Ga2TeSe (P3m1) / PBEsol+D3 / mean atomic volume 26.9 A^3/atom
rhombohedral ordered Ge1.5Si1.5N4 (R-3m, rhombohedral) / PBE+D3(BJ) / mean atomic volume 9.2 A^3/atom
ScInAl2N4 (P2/m) / revPBE (remark: doubtful) / conduction-band effective mass 0.56 m_e
MgNiO2 (Fd-3m), on the lattice of FeNiO2 / PW91 / maximum site-projected spin moment 1.549 μ_B
orthorhombic Ca3SiS (Imma, orthorhombic) / DFT-HSE06 / computed E_gap 1.09 eV
Ba4P2FCl (C2/m), +1% biaxial strain in the (010) plane / HSE06@PBE / computed lowest direct band-gap energy E_dir 1.793 eV
anatase HfO2 (I41/amd) / PBE0 / computed lowest direct band-gap energy E_dir 7.079 eV [measured: HfO2 (monoclinic, P21/c): smallest direct gap = 5.61 eV (powder, 300 K, diffuse reflectance)]
monoclinic ordered Zr0.25Ti0.75Si (P21/m, monoclinic), +0.75% [010] uniaxial strain / PET-MAD-S 1.6 (machine-learned potential) / mean atomic volume 15.6 A^3/atom
Cu (Fm-3m) / optB88-vdW / incompressibility 140 GPa [measured: bulk modulus = 140 GPa (cold-drawn)]
cubic Mn2NiSe4 (Fd-3m, cubic) / WC (remark: doubtful) / magnetization M 0.86 μB per atom
orthorhombic MnNa2Cl4 (Pbam, orthorhombic), FM / PBE0 / computed E_gap 5.76 eV
TaMoIrAg (Pmm2) / DFT-PBE / mean atomic volume 16.1 A^3/atom
monoclinic AsTaBr8 (P2/m, monoclinic) / PET-OMat-S+D3(BJ) (machine-learned potential) (remark: without LO-TO splitting) / highest phonon wavenumber at q = 0 (without LO–TO splitting) 249 cm⁻¹
trigonal SnTiS4 (P-3m1, trigonal) / DFT (LDA) / computed lowest direct band-gap energy E_dir 0.477 eV
MgSnO3 (R3c), at 5 GPa / PBE+D3(BJ) / mean atomic volume 11.2 A^3/atom
monoclinic Rb2GeS3 (C2/m, monoclinic), biaxial ε_∥ = +1.5%, (001) plane / DFT-PBEsol / E(ε) − E(0) 0.781 meV atom⁻¹ / mean in-plane stress σ_∥ (positive = tensile) 0.456 GPa
Sc2In3GaN6 (P4mm), +1.2% uniaxial strain along [001] / DFT-PBE / mean atomic volume 12.2 A^3/atom
tetragonal scandium orthotantalate (ScTaO4) (P-4m2, tetragonal) / DFT-PBE / computed lowest direct band-gap energy E_dir 2.890 eV
tetragonal PtRu7 (P4/mmm, tetragonal) / DFT (LDA) / ρ_calc 13.60 g/cm³ / avg. NN distance r_NN 2.630 Å / unit-cell edge length a 4.539 Å / c 5.350 Å / average distance from the Pt site to its 10 nearest neighbors 2.650 Å
C54 titanium disilicide, biaxial ε_∥ = -1%, (001) plane / DFT (LDA) / near-Fermi-level density of states (DOS, window half-width ≈ 0.2 eV) 0.361 states/eV per atom / E(ε) − E(0) 3.170 meV atom⁻¹ / mean in-plane stress σ_∥ (positive = tensile) -3.779 GPa
rhombohedral Co2Mn3O5 (R-3m, rhombohedral), -2.25% biaxial (11-20) strain at constant perpendicular cell length / DFT-PBE / near-Fermi-level density of states (DOS, window half-width ≈ 0.2 eV) 0.809 states/eV per atom / electron spin polarization in an energy window around E_F -15.17 % / maximum site-projected spin moment 4.139 μ_B / E(ε) − E(0) 9.554 meV atom⁻¹ / mean in-plane stress σ_∥ (positive = tensile) -7.172 GPa
orthorhombic Nb7TiN8 (Pmmm, orthorhombic) / PET-OMAD-S (machine-learned potential) / lowest optical-branch frequency at the BZ center (negative for an imaginary mode) -272.5 cm⁻¹
hexagonal Zn2Ni7CoLa2 (P-6m2, hexagonal), biaxial ε_∥ = +2%, (0001) plane / DFT-PBEsol / near-Fermi-level density of states (DOS, window half-width ≈ 0.4 eV) 0.908 states/eV per atom / electron spin polarization in an energy window around E_F -30.25 % / maximum site-projected spin moment 1.128 μ_B / E(ε) − E(0) 7.753 meV atom⁻¹ / mean in-plane stress σ_∥ (positive = tensile) 4.249 GPa
monoclinic ordered In0.5Ga0.5N (Cm, monoclinic) / DFT-PBEsol / m_h* (harmonic average over directions) 0.214 m_e
tetragonal niobia (Nb2O5) (I4/mmm, tetragonal) / DFT (LDA) / computed E_gap 0.99 eV [measured: Nb2O5 (phase not stated): band gap = 3.4 eV (n-type)]
thortveitite-type indium digermanate (C2/m, monoclinic) / DFT-PBEsol / unit-cell edge length a 6.654 Å / length of lattice vector b 8.868 Å / c 4.960 Å / ρ_calc 5.649 g/cm³ / avg. NN distance r_NN 1.823 Å / β (conventional cell) 102.1 ° [measured: a = 6.647, b = 8.773, c = 4.918 Å (300 K, X-ray diffraction, on the paper's own axes)]
Pb2CaTa3O9 (P4/mmm) / DFT-PBEsol / near-Fermi-level density of states (DOS, window half-width ≈ 0.4 eV) 0.351 states/eV per atom
orthorhombic ordered Si1.5Ge0.5C (Pmm2, orthorhombic), biaxial ε_∥ = +0.8%, (010) plane / DFT-PBEsol / computed E_gap 0.00 eV
tetragonal MnAuAs (P4/nmm, tetragonal) / DFT-PBE (remark: not the ground state) / E_form 0.09 eV/atom
cubic Sn2CaLi (F-43m, cubic) / RPBE / near-Fermi-level density of states (DOS, window half-width ≈ 0.2 eV) 0.476 states/eV per atom / Fermi-surface average of v_F 5.751 10⁵ m/s / elastic stiffness c11 22.84 GPa / elastic stiffness c12 36.51 GPa / elastic stiffness c44 11.66 GPa
tetragonal Cu2Ni2Rh (I4/mmm, tetragonal) / DFT-PBEsol / ρ_calc 10.05 g/cm³ / avg. NN distance r_NN 2.469 Å / unit-cell edge length a 2.550 Å / c 17.66 Å / average distance from the Rh site to its 12 nearest neighbors 2.596 Å
monoclinic NiNaSe2 (C2/c, monoclinic) / DFT-PBEsol / near-Fermi-level density of states (DOS, window half-width ≈ 0.2 eV) 0.667 states/eV per atom